Simulation summary

potassium sodium telluride (KNaTe) (Pnma, #62), using the KNaSe cell parameters
functional: HSE06@PBE
calculated band gap Eg: 3.63 eV

rhombohedral barium titanate (R3m, #160), (0001) in-plane biaxial strain of -1%
functional: RPBE
calculated band gap Eg: 2.24 eV
measured: BaTiO3 (P4mm): band gap 3.3 eV (n-type)

SnSi₄C₅ (P3m1, #156), (112̄0) in-plane biaxial strain of +0.5%
functional: B3LYP
calculated band gap Eg: 2.09 eV

rhombohedral potassium niobate (R3m, #160)
functional: GGA-PBEsol
calculated band gap Eg: 2.13 eV

OsRuAl4 (C2/m)
functional: HSE06
calculated band gap Eg: 0.77 eV

barium tin lead oxide (Ba₂SnPbO₆) (Cmmm, #65), using the Ba₂SnTiO₆ cell parameters
functional: TPSS
calculated band gap Eg: 0.37 eV

indium gallium oxide (InGaO₃) (R3̄, #148)
functional: HSEsol
calculated band gap Eg: 3.28 eV
measured: InGaO3 (β-Ga2O3 type, C2/m): band gap 3.3 eV (approximate)

zirconium nitride bromide (ZrNBr) (Pmmn, #59), using the ZrNI cell parameters
functional: HSE06@PBE
calculated band gap Eg: 3.07 eV

germanium dioxide (GeO₂) (C222₁, #20)
functional: PBE+D3(BJ)
calculated band gap Eg: 3.29 eV
measured: GeO2 (rutile, P42/mnm): band gap 4.68 eV (10 K, optical absorption)

SrMg₂ intermetallic (P6₃/mmc, #194)
functional: r2SCAN+SOC
calculated band gap Eg: 0.00 eV

MgSiNSb (P3m1, #156), -2% strain applied along the [0001] axis
functional: TASK
calculated band gap Eg: 1.34 eV

Mo₂SSe₃, two-dimensional (2D) nanosheet, uniaxial strain εxx = +1%, x ∥ shortest lattice vector
functional: RPBE
calculated band gap Eg: 1.39 eV

MgH₄ZnO₄ (P2/m, #10), (100) in-plane biaxial strain of +2.4%
functional: GW (G₀W₀@PBE)
calculated band gap Eg: 5.40 eV

WSiO₄ (F4̄3m, #216), at p = 1.5 GPa
functional: GGA-PBE
calculated band gap Eg: 0.00 eV

HfMn₂ intermetallic (P6₃/mmc, #194), (112̄0) in-plane biaxial strain of -2%
functional: revPBE
calculated band gap Eg: 0.00 eV

lanthanum rhenium oxide (La₃Re₂O₁₀) (C2/m, #12), -2.25% biaxial (001) strain at constant perpendicular cell length
functional: LAK
calculated band gap Eg: 0.45 eV

SnGe₇Se₈ (Cm, #8), (001) in-plane biaxial strain of +1.6%
functional: PBE0@PBE
remark: doubtful: the k-points may have missed a band edge, or a crossing of bands
calculated band gap Eg: 2.24 eV

platinum nickel telluride (PtNiTe₂) (R3m, #160), (0001) in-plane biaxial strain of -1.6%
functional: AM05
calculated band gap Eg: 0.00 eV

BiCu₂SbS₄ (P2₁/m, #11), +2.4% strain applied along the [010] axis
functional: revPBE
calculated band gap Eg: 0.51 eV

double perovskite MoCaBa₂O₆, at p = 3 GPa
functional: PBE0@PBE
calculated band gap Eg: 4.70 eV

PdPt3 (Pm-3m)
functional: LDA
calculated band gap Eg: 0.00 eV

rhombohedral aluminum carbide
functional: HSE06
calculated band gap Eg: 2.17 eV
measured: band gap 3.0 eV (approximate value)

FeHfLaKO₆ (F4̄3m, #216)
functional: GGA-PBEsol
calculated band gap Eg: 0.00 eV

zincblende SiGe (F4̄3m, #216), at p = 3 GPa
functional: HSE06@PBE
calculated band gap Eg: 1.01 eV
measured: Si0.5Ge0.5 (alloy, amorphous): optical gap 1.43 eV (film, hydrogenated a-Si,Ge:H, about 50 at.% Ge, magnetron sputtered, Tauc plot)